Calculated properties

formula & symmetry & system & theory & remark & formation energy [eV/atom] & experiment \\
\hline
SnSi5C6 & R3 & - & optB88-vdW & doubtful: it includes the strain energy of another functional's geometry & -0.07 & - \\
ScInGa2O6 & Imm2 & - & MACE-MPA-0 (machine-learned potential) & - & -2.35 & - \\
hexagonal MgCuP & P6_3mc, No. 186 & - & rev-vdW-DF2 & doubtful: it includes the strain energy of another functional's geometry & -0.41 & - \\
ZrTi2Se6 & C2/m & sheet, 1 layer & HSE06+D3(BJ) & doubtful: it includes the strain energy of another functional's geometry & -1.18 & - \\
tetragonal Hf2PtSi2 & P4/mbm, No. 127 & - & r²SCAN & - & -0.99 & - \\
FeCo6Ni2 & C2/m & - & PBEsol & - & 0.00 & - \\
cubic Sr2NF & Fd-3m, No. 227 & - & HSE06 & - & -1.88 & - \\
orthorhombic Y3Ni2Si2 & Immm, No. 71 & - & LDA & doubtful: it includes the strain energy of another functional's geometry & -0.70 & - \\
tetragonal Cs2KRbCa4Bi4 & I4mm, No. 107 & - & PBEsol & - & -0.74 & - \\
Hf2WTiC4 & R3m & - & HSE06 & doubtful: it includes the strain energy of another functional's geometry & -0.75 & - \\
monoclinic Nb2Ni7 & C2/m, No. 12 & - & r2SCAN+rVV10 & - & -0.25 & - \\
monoclinic Ti5Se2S2 & C2/m, No. 12 & - & LAK & doubtful: it includes the strain energy of another functional's geometry & -1.18 & - \\
rhombohedral LaFeO3 & - & - & r²SCAN & - & -2.77 & LaFeO3 (Pnma): formation enthalpy = -2.801 eV/atom (compiled experimental thermochemistry) \\
monoclinic RuPS & P2_1/c, No. 14 & - & PET-OMAD-S (machine-learned potential) & - & -0.70 & - \\
MgY2S3 & I4/mmm & - & HSE06 & doubtful: it includes the strain energy of another functional's geometry & -1.96 & - \\
cubic AuInSn & F-43m, No. 216 & - & PBEsol & - & -0.21 & - \\